{"formula": "Co₄Si", "sg": "P1̄", "xc": "r2SCAN", "volume [Å³/atom]": 10.6}
{"formula": "Co₂Ge", "sg": "Pnma", "xc": "r2SCAN", "volume [Å³/atom]": 11.3}
{"formula": "ordered Hf₀.₅Ti₀.₅N", "sg": "P4/mmm", "xc": "r2SCAN+rVV10", "volume [Å³/atom]": 10.6}
{"formula": "WMn2B", "sg": "Cmcm", "xc": "r2SCAN+rVV10", "volume [Å³/atom]": 10.7}
{"formula": "FeCo₅Ga₄", "sg": "P4/mmm", "xc": "r2SCAN", "volume [Å³/atom]": 11.6}
{"formula": "LaAgCdAs₂", "sg": "P3m1", "xc": "r2SCAN", "volume [Å³/atom]": 24.3}
{"formula": "Er₇Ni₂Te₂", "sg": "Imm2", "xc": "r2SCAN+rVV10", "volume [Å³/atom]": 25.1, "measured": "volume 25.26 Å³/atom (110 K, diffraction)"}
{"formula": "Mn₆Au(P₃O₁₀)(P₂O₇)₂", "sg": "P2₁/m", "xc": "r2SCAN+U", "volume [Å³/atom]": 12.3}
{"formula": "HfTaRu2", "sg": "Fm-3m", "xc": "r2SCAN", "volume [Å³/atom]": 16.2}
{"formula": "Hf2SnO6", "sg": "C2/m", "xc": "r2SCAN+U", "volume [Å³/atom]": 11.4}
{"formula": "V20FeSi4C7", "sg": "Cmm2", "xc": "r2SCAN", "volume [Å³/atom]": 10.9}
{"formula": "Hf₂Cu₂Ga₃", "sg": "I4/mmm", "xc": "r2SCAN", "volume [Å³/atom]": 15.6}
{"formula": "Fe2(C2O4)(HPO4)2·2H2O", "sg": "P-1", "xc": "r2SCAN+U+rVV10", "volume [Å³/atom]": 10.1, "measured": "volume 10.45 Å³/atom (293 K, diffraction)"}
{"formula": "Ag₈CdAl₂", "sg": "C2/m", "xc": "r2SCAN", "volume [Å³/atom]": 17.1}
{"formula": "Mn₂VGe", "sg": "Fm3̄m", "xc": "r2SCAN", "volume [Å³/atom]": 13.9}
{"formula": "TiPdSi", "sg": "Pnma", "xc": "r2SCAN", "volume [Å³/atom]": 14.7}